Computed values

Compound	Symmetry	System	expt.	Theory	Remark	Result
OsMg17S18	P4/mmm	-	-	r2SCAN+rVV10	-	shear modulus 59 GPa; E 143 GPa
W2N3	P6_3/mcm	(10-13) surface plane	-	r2SCAN meta-GGA	-	surface energy 2.45 J/m^2
Cu3TmI3Cl3	P31m	-	-	HSE06 hybrid DFT	4f levels left out	calculated smallest direct gap 1.60 eV; bandgap calculated with spin–orbit coupling (SOC) 1.36 eV
SnAl2BeN4	Pmc2_1	-	-	r2SCAN meta-GGA	-	net magnetization 0.00 μ_B/atom
In2PtPd	Fm-3m	(110) surface plane	-	r2SCAN meta-GGA	-	surface energy 0.83 J/m^2
ZnO	Pbca	-	ZnO (P63mc): volume 11.80 Å³/atom (diffraction)	HSE06 hybrid DFT	-	volume per atom 12.5 Å3/atom
EuZnIn12Se7S7	P1	-	-	r2SCAN+rVV10	-	bulk modulus B 28 GPa
ordered Hg0.25Zn0.75Te	I-42m	-	-	DD-r2SCANH with spin-orbit coupling	-	Eg^dir − Eg (DD-r2SCANH) 0.00 eV
Ce4N3	Pm-3m	-	-	r2SCAN meta-GGA	-	density 7.74 g/cm3; cohesion energy 5.72 eV atom⁻¹; electronic density of states at the Fermi level N(EF) 0.645 per eV per atom
SnNi2Sb	Pmma	(011) surface plane	-	r2SCAN meta-GGA	on (011), next to Ni	r2SCAN H2* dissociation barrier 0.02 eV
AcO	P-3m1	-	-	r2SCAN+rVV10	-	net magnetization 0.00 μ_B/atom
BeMgSe2	Pna2_1	(110) surface plane	-	r2SCAN meta-GGA	-	ionization potential 6.63 eV
AlFeGe	I4mm	-	-	r2SCAN meta-GGA	-	volume per atom 13.1 Å3/atom
CuBSeS	Pna2_1	-	-	the study of doping limits (r2SCAN, against HSE06's band edges)	-	p-type doping limit above the VBM -0.70 eV; E_CBM − E_pin for n-type doping 1.93 eV
GaZnCd2SbTe3	Pmn2_1	-	-	r2SCAN+rVV10	-	shear modulus 20 GPa; E 52 GPa
Al3BeSiAs5	P2	substitutional Ga impurity at the Si site	-	the study of a defect (r2SCAN, against HSE06's band edges)	-	defect formation energy at mid-gap under the most favorable growth conditions -1.20 eV